{"formula": "Ti6MnRu5", "sg": "Immm", "xc": "r²SCAN", "bulk modulus [GPa]": 224}
{"formula": "C15 CaAl₂", "xc": "r²SCAN", "volume [Å³/atom]": 21.1, "experiment": "volume 21.49 Å³/atom (diffraction)"}